Calculated properties

1. CuIn5S4Se4 in #35, uniaxially strained by -1.5% along [010]: DFT (PBE) strain-induced change in total energy 0.953 meV per atom, σ (uniaxial, tension positive) -0.695 GPa
2. TaNbO5 in #107: DFT (PBE) volume per atom 19.1 Å^3/atom
3. ordered W0.75Mo0.25Se2 in #44, ε_biax = +1% in the (001) plane, all other strains zero: GFN1-xTB (tight binding) (remark: doubtful) electron effective mass 0.82 m0
4. AuCu3-type YSn3 in #221: optB88-vdW (remark: without LO-TO splitting) maximum zone-center phonon frequency (no LO-TO splitting) 133 1/cm
5. ZnSc2SiO6 in I4/m, at 4 GPa: HSE06+D3(BJ) calculated E_g 3.72 eV
6. TiV2NbO8 in #12: vdW-DF-C09 volume per atom 10.4 Å^3/atom
7. HgCdTe2 in R3m: Stillinger-Weber (force field) elastic stiffness c44 15.42 GPa, ν_H 0.323, longitudinal wave speed c_L in a polycrystal 3.059 km/s, aggregate shear-wave velocity V_S 1.565 km/s, Debye temperature Θ_D from the average sound velocity 161.4 K
8. alpha-Bi: PET-OMat-S (machine-learned potential) volume per atom 36.7 Å^3/atom [expt.: volume = 35.07 Å³/atom (78 K, diffraction)]